Calculations on V5Ga3O (P63/mcm) with DFT-r2SCAN yield a shear modulus of elasticity of 104 GPa and an E-modulus of 241 GPa.

With DFT-r2SCAN, we obtain for Mo7Se8 (P-1, triclinic) (remark: the magnetic order is undecided) a magnetic moment of 0.14 μB per atom.

With r²SCAN+rVV10, we obtain for Sn4O5F6 (C2/m, monoclinic) a ΔH_f of -2.26 eV atom⁻¹.

With r²SCAN+U, we obtain for NiWO4 (P-421m) a η_OER of 1.00 V, a ΔG(OH* → O*) of 2.23 eV, an OH* binding free energy ΔG_OH of 1.78 eV and an unsigned offset of the step free energy ΔG(OH → O) from 1.6 eV of 0.63 eV.

With DFT-r2SCAN, we obtain for the (0 1 1) surface of BeZrF6 (Pnma, orthorhombic) a ΔE_CO* (r2SCAN) of -0.38 eV.

With DFT-HSE06, we obtain for aluminate sodalite Ca4Al6O12S a calculated E_g^dir of 4.95 eV.

Calculations on dilute-limit O incorporation in Sc4Hf2C5 (P2/m, monoclinic) with DFT-r2SCAN yield a C-site substitutional solution enthalpy of O of -7.82 eV, an enthalpy of solution of O substituting for C at the solubility limit of -0.97 eV and an O_C defect relaxation volume ΔV_rel of -3.8 Å3.

With DFT-HSE06, we obtain for Mg12Zn3MoTe16 (I-42m, tetragonal) a calculated E_gap of 1.24 eV.

Calculations on Ra4TiO6 (I4/mmm, tetragonal) with DFT-r2SCAN yield a magnetic moment of 0.00 μB per atom.

Calculations on Ac4Al3CrO12 (P4/mmm, tetragonal) with DFT-r2SCAN yield a shear modulus of elasticity of 132 GPa and an E-modulus of 325 GPa.

With DFT-r2SCAN, we obtain for η-manganese(II) nitride a largest atomic magnetic moment of 3.39 Bohr magnetons, a μ_0M of 0.00 T, a magnitude of the spin polarisation P at the Fermi energy of 0.00 % and a FM stabilisation energy against the most favourable competing order of -263 meV per magnetic atom. When it is measured, the ordered moment is 3.4 μB (for Mn, 11 K, neutron powder diffraction).

With DFT-r2SCAN, we obtain for a neutral N vacancy in GeSi6N4 (P21) (N-rich) an E_form of 4.86 eV.

With HSE06 (on a learned potential's structures, which DFT didn't relax again where its forces were small, with any size correction from that potential's own relaxations, and in HSE06's lattice), we obtain for AlCrV2O6 (Ibca, orthorhombic) a HSE06 migration barrier of interstitial Cu along the lowest-energy path of 1.11 eV.

Calculations on Ca6GeAsN2 (P42/mnm, tetragonal) with DFT-r2SCAN yield a volume per atom of 21.6 A^3/atom.

Calculations on the (0001) surface of Al7Cr3Te14 (P3, trigonal) with r²SCAN+rVV10 yield a γ_surf of 0.14 J/m^2.

Calculations on NaCuSnTe2 (Pnma, orthorhombic) with r²SCAN+rVV10 yield a magnetic moment of 0.00 μB per atom.